Computed values

PBEsol run on InBSb₂ (#156) finished: density = 6.060 g/cm³, mean distance to the nearest neighbour = 2.426 Å, lattice constant a = 4.041 Å, lattice constant c = 7.152 Å, mean distance from the Sb site to its first shell of neighbours = 2.389 Å
HSE06@PBE run on In3Ga2AlP6 (P3m1), -2.4% biaxial strain in the (0001) plane finished: calculated smallest direct gap = 1.686 eV
MACE-MPA-0 (machine-learned potential) run on NiAgAl₂ (#160), +3% (0001) biaxial strain finished: volume = 16 Å³/atom
PBE run on InGa2Sb3 (Imm2) finished: formation energy = -0.1 eV/atom
r2SCAN run on Sc₃Tl (#221) (remark: without LO-TO splitting) finished: highest zone-center phonon = 229 cm-1
PET-MAD-S 1.6 (machine-learned potential) run on ordered In₀.₇₅Ga₀.₂₅Sb (#156), +4.5% (0001) biaxial strain finished: volume = 36 Å³/atom
MACE-MPA-0 (machine-learned potential) run on SrCaMn2O6 (Fm-3m) (remark: not the ground state) finished: longitudinal speed of sound in a polycrystal = 7.172 km/s, transverse speed of sound in a polycrystal = 4.264 km/s, elastic Debye temperature = 626.1 K
PBEsol run on InAl₂Sb₂As (#44) finished: density = 4.685 g/cm³, mean distance to the nearest neighbour = 2.612 Å, lattice constant a = 4.325 Å, lattice constant b = 4.352 Å, lattice constant c = 18.35 Å, mean distance from the Sb site to its 4 nearest neighbours = 2.690 Å
PBEsol run on InAlSb2 (P3m1), -0.75% uniaxial strain along [11-20] finished: energy relative to the unstrained cell = 0.378 meV/atom, uniaxial stress, positive in tension = -0.512 GPa
PBE run on ordered ZnTe₀.₅Se₀.₅ (#115), +1% (100) biaxial strain finished: energy relative to the unstrained cell = 1.560 meV/atom, mean in-plane stress, positive in tension = 0.939 GPa
r²SCAN+rVV10 run on CoZnO₂ (#1), at the lattice parameters of MnZnO₂ finished: largest spin moment on one atom = 2.424 μB
PBEsol run on ZnSn₃ (#194) (remark: doubtful: the k-mesh, or the interpolation on it, may be too coarse) finished: density of states within about 0.2 eV of the Fermi level = 0.453 states/eV per atom
HSE06@PBE run on gallium monosulfide, 2D slab, in-plane ε_xx = ε_yy = +1.2% finished: electron affinity = 3.8 eV
PBE run on Zr₃O (#182) finished: formation energy = -1.4 eV/atom
PBE run on SnGe₂S₃ (#12) finished: density = 4.549 g/cm³, mean distance to the nearest neighbour = 2.681 Å, lattice constant a = 20.50 Å, lattice constant b = 3.940 Å, lattice constant c = 6.910 Å, β of the conventional cell = 109.5 °
PBE run on ordered In₀.₅Ga₀.₅N (#156), at a pressure of 6 GPa finished: lattice constant a = 3.345 Å, lattice constant c = 5.492 Å, density = 6.631 g/cm³, mean distance to the nearest neighbour = 1.991 Å, shortest distance from In to its first shell of neighbours = 2.098 Å, longest distance from In to its first shell of neighbours = 2.163 Å
PET-MAD-S 1.6 (machine-learned potential) run on simple cubic elemental bismuth finished: volume = 34 Å³/atom [experiment: Bi (R-3m): volume = 35.07 Å³/atom (78 K, diffraction)]
PET-OMat-S (machine-learned potential) run on NiZn (#123), at the lattice parameters of PdZn finished: shear modulus (Hill average) = 28.31 GPa, Young's modulus (Hill average) = 70.48 GPa, elastic constant C11 = 77.22 GPa, elastic constant C12 = 18.30 GPa, elastic constant C13 = 41.36 GPa, elastic constant C33 = 57.90 GPa
WC run on In₂GaP₃ (#156), +1.5% (0001) biaxial strain finished: calculated smallest direct gap = 0.418 eV
PBE run on TiCl3, sheet finished: electron affinity = 5.2 eV
r²SCAN+rVV10 run on RuIr₂Co₂ (#139) finished: density of states within about 0.2 eV of the Fermi level = 0.988 states/eV per atom, spin polarisation near the Fermi level = -30.33 %, largest spin moment on one atom = 1.945 μB
PET-OMat-S (machine-learned potential) run on MnFeNi2 (Pmmm), -2% biaxial strain in the (001) plane (remark: doubtful: it relaxed to a cell whose proportions differ from the given one's by over 8%) finished: volume = 11 Å³/atom
PBE run on zircon-type yttrium orthoarsenate (#141), under uniaxial strain of -0.8% in the [100] direction finished: volume = 13 Å³/atom [experiment: unstrained YAsO4 (I41/amd): volume = 12.40 Å³/atom (diffraction)]
PBEsol run on LaBiAl₂O₆ (#125) finished: calculated band gap = 2.9 eV